[MACE-MPA-0 (machine-learned potential)] cubic V6PdPt (Pm-3): B0 = 178 GPa
[DFT (r2SCAN)] cubic PdGe (palladium monogermanide) (F-43m): ΔHf = 0.04 eV atom⁻¹
[HISS] blue gold (AuIn2), +5.4% [001]/[110] shear strain: shear stress τ = 1.135 GPa
[DFT (r2SCAN)] monoclinic ordered Cd0.25Hg0.75Ge0.5Si0.5P2 (C2), using the CdHg3Sn2Si2P8 cell parameters: electronic DOS in a window of about ±0.4 eV centered on the Fermi energy = 0.181 states/eV per atom
[DFT (LDA)] hexagonal ordered GaTe0.25Se0.75 (P63mc), under uniaxial strain of +1% in the [1-100] direction: electron effective mass m* = 0.06 mₑ
[DFT (LDA)] tetragonal ordered Ge0.875Si0.125 (P-4m2), uniaxial strain ∥ [100]: +2%, transverse dimensions constant: energy difference ΔE with respect to the unstrained lattice = 3.862 meV atom⁻¹, stress along the uniaxial loading direction (positive for tension) = 2.626 GPa
[optB86b-vdW] tetragonal Co2B (dicobalt boride) (I4/mcm), under uniaxial strain of +1% in the [110] direction: net magnetic moment μ = 0.57 Bohr magnetons per atom [measured: unstrained Co2B (Al2Cu type, I4/mcm): saturation moment per atom = 0.507 μB (bulk magnetic measurements)]
[AM05] orthorhombic CaSnS3 (Cmcm) (remark: doubtful: it includes the strain energy of another functional's geometry): ΔHf = -0.98 eV atom⁻¹
[WC] hcp Ru (P63/mmc), -1.5% uniaxial strain along [11-20]: atomic volume = 13.4 Å^3/atom [measured: unstrained Ru (P63/mmc): volume = 13.57 Å³/atom (diffraction)]
[DFT (r2SCAN)] monoclinic InNbP2O8 (C2/m): onset of the high-absorption region (α ≥ 10/μm) = 3.653 eV, power reflection coefficient at 589 nm = 12.52 %, n(589 nm) = 2.095, extinction coefficient at 589 nm = 0.016, n(193 nm) = 1.588, extinction coefficient at 193 nm = 1.038
[DFT-PBEsol] hexagonal Zr4InSiC2 (P-6m2): electronic DOS in a window of about ±0.2 eV centered on the Fermi energy = 0.362 states/eV per atom
[EAM (force field)] trigonal ordered Mo0.5W0.5Al5 (P312): GH = 20.60 GPa, VRH Young's modulus = 56.21 GPa, single-crystal elastic constant C11 = 106.7 GPa, single-crystal elastic constant C12 = 60.77 GPa, single-crystal elastic constant C13 = 45.20 GPa, single-crystal elastic constant C33 = 106.8 GPa
[DFT-PBEsol] tetragonal In4GeS3 (I4/mmm), under 0.5 GPa pressure: electronic DOS in a window of about ±0.2 eV centered on the Fermi energy = 0.260 states/eV per atom
[GW (G₀W₀@PBE)] trigonal MgZn2O3 (P3m1): computed lowest direct bandgap = 2.634 eV [measured: MgZn2O3 (alloy, P63mc): band gap = 3.99 eV (film, optical transmission)]
[PBEsol+DMFT] orthorhombic Hf2V2CN3 (Cmmm): largest screened d-shell local moment in the paramagnetic phase = 0.569 Bohr magnetons, highest instantaneous on-site magnetic moment of the d electrons = 1.844 Bohr magnetons, mass enhancement factor = 1.691
[DFT (r2SCAN)] Fr9SbAs2 (Immm) (remark: doubtful): hole eff. mass (directional harmonic avg.) = 0.840 mₑ